SiO$_2$ (P6$_3$22), [0001] axis strained uniaxially by +0.8% by HSE06 hybrid DFT => lowest zone-centre optic mode frequency (negative when imaginary) 19.66 cm⁻¹
lead mercury selenide PbHg$_4$Se$_5$ (Imm2) by r2SCAN meta-GGA (remark: without LO-TO splitting) => highest Γ-point phonon frequency 169 cm⁻¹
BiSBr (P2$_1$/m), (100) in-plane biaxial strain of +1.6%, no out-of-plane cell relaxation by HSE06+D3 => theoretical direct band gap 2.622 eV, ΔE vs. the undeformed cell 2.299 meV per atom, avg. in-plane stress (+ = tension) 0.754 GPa [experimental value: BiSBr (Pnma): smallest direct gap 2.03 eV (film, photothermal deflection spectroscopy)]
MgLa$_2$GeO$_6$ (R$\bar{3}$), P = 15 GPa by DFT-LDA => theoretical band gap 4.4 eV